1. MoPI (space group P-6m2), at 1.5 GPa: PW91 density of states within about 0.2 eV of the Fermi energy 0.639 states/eV per atom
2. HfZr2VO8 (space group Amm2): DFT (PBEsol) highest spin moment of any atom 1.020 μB
3. In3ScO6 (space group R3): SevenNet-0 (machine-learned potential) (remark: without LO-TO splitting) highest optical phonon frequency at Γ 567 cm^-1
4. Hf2Ta3NbC6 (space group Pm), -3% biaxial strain in the (001) plane: r2SCAN+SOC calculated energy band gap 0.00 eV
5. monoclinic HfO2 (space group P21/c): SevenNet-0 (machine-learned potential) B0 169 GPa; vs experiment: bulk modulus = 195 GPa (X-ray diffraction under pressure)
6. TiWO5 (space group Pmn2_1), +0.5% biaxial strain in the (001) plane: DFT (PBEsol) largest O–ligand distance in the first coordination shell 1.999 Å, strain along the (001) plane normal -0.394 %
7. WMoS2Se2 (space group P-6m2), +1.2% biaxial strain in the (0001) plane: rev-vdW-DF2 calculated direct band gap 0.404 eV; vs experiment: WMoS2Se2 (alloy, P63/mmc): optical gap = 1.74 eV (nanostructure, UV-Vis absorbance)
8. Sr2BiNbO6 (space group Pmm2): DFT (PBE) average volume per atom 17.5 Å3/atom
9. Au3Cl2Br (space group Immm): DFT (PBEsol) calculated energy band gap 0.00 eV
10. Y3Ga2AlN6 (space group Cm): DFT (PBE) directional harmonic mean hole mass ⟨1/mh*⟩⁻¹ 2.240 m₀
11. YMnSi (space group P4/nmm): MACE-MPA-0 (machine-learned potential) heat of formation -0.61 eV per atom
12. In2GaP2Sb (space group P3m1): DFT (PBEsol) average volume per atom 26.4 Å3/atom
13. wurtzite ZnS (space group P63mc), +3% uniaxial strain along [1-100], other dimensions held: DFT-LDA directional harmonic mean hole mass ⟨1/mh*⟩⁻¹ 0.466 m₀, strain-induced change in total energy 7.085 meV atom⁻¹, σ (uniaxial, tension positive) 3.998 GPa; vs experiment: unstrained ZnS (P63mc): hole mass = 0.49 m_e (in the basal plane, top)
14. La2YAl3O9 (space group Cmmm), +3% biaxial strain in the (001) plane: MACE-MPA-0 (machine-learned potential) average volume per atom 11.2 Å3/atom
15. Ga3P2As (space group P3m1): DFT (PBEsol) calculated energy band gap 1.18 eV
16. BiNiO3 (space group R3c): DFT (PBE) density of states within about 0.2 eV of the Fermi energy 0.470 states/eV per atom
17. RbW2O6 (space group Fd-3m): PW91 (remark: doubtful: it includes the strain energy of another functional's geometry) heat of formation -2.19 eV per atom
18. ordered Ge0.125Si0.875 (space group Amm2), -0.5% biaxial strain in the (100) plane: DFT-LDA directional harmonic mean hole mass ⟨1/mh*⟩⁻¹ 0.216 m₀, strain-induced change in total energy 0.620 meV atom⁻¹, mean in-plane stress σ∥ (positive = tensile) -1.038 GPa
19. GaScAl2O6 (space group R3), -2.25% biaxial strain in the (0001) plane: DFT (PBEsol) strain-induced change in total energy 15.47 meV atom⁻¹, mean in-plane stress σ∥ (positive = tensile) -11.35 GPa
20. Mg2AsBr (space group R3m), at 4 GPa: PET-OMat-S (machine-learned potential) (remark: without LO-TO splitting) highest optical phonon frequency at Γ 345 cm^-1
21. In5Te3S2 (space group I4/mmm): PBE+D4 calculated energy band gap 0.00 eV
22. CrW2CN2 (space group Amm2), -0.5% uniaxial strain along [100]: DFT (PBE) average volume per atom 9.7 Å3/atom
23. In8P3As2Sb3 (space group Pm), +3% biaxial strain in the (100) plane: DFT (PBEsol) (remark: doubtful) strain-induced change in total energy 15.83 meV atom⁻¹
24. C15 CaAl2: revTPSS average volume per atom 21.1 Å3/atom; vs experiment: volume = 21.49 Å³/atom (diffraction)
25. Tm5Mn2In4 (space group Pbam): DFT (PBE) unit-cell parameter a 8.032 Å, lattice constant b 18.21 Å, lattice parameter c 3.556 Å
26. HfVS4 (space group P-3m1): rev-vdW-DF2 unit-cell parameter a 3.451 Å, lattice parameter c 11.37 Å, ρ 5.062 g cm⁻³, ⟨dNN⟩ 2.458 Å, shortest S–neighbor distance in the first coordination shell 2.406 Å, largest S–ligand distance in the first coordination shell 2.510 Å
27. Zr3S4Se2 (space group P-3m1): DFT-LDA (remark: doubtful: it includes the strain energy of another functional's geometry) heat of formation -1.54 eV per atom
28. InS (space group C2/m): r2SCAN+rVV10 lowest zone-centre optic mode frequency (negative when imaginary) 63.49 cm^-1
29. Ca2GaGe (space group Amm2): rev-vdW-DF2 heat of formation -0.63 eV per atom
30. TiSnO4 (space group F-43m): DFT (PBEsol) lowest zone-centre optic mode frequency (negative when imaginary) -53.54 cm^-1, mean high-frequency relative permittivity 2.587
31. zinc-blende AlP (space group F-43m), -4.5% uniaxial strain along [110], other dimensions held: PET-OMat-S (machine-learned potential) strain-induced change in total energy 21.63 meV atom⁻¹, σ (uniaxial, tension positive) -7.536 GPa
32. HfTiO4 (space group Cm), +1% biaxial strain in the (010) plane: DFT (PBE) (remark: doubtful) directional harmonic mean hole mass ⟨1/mh*⟩⁻¹ 5.866 m₀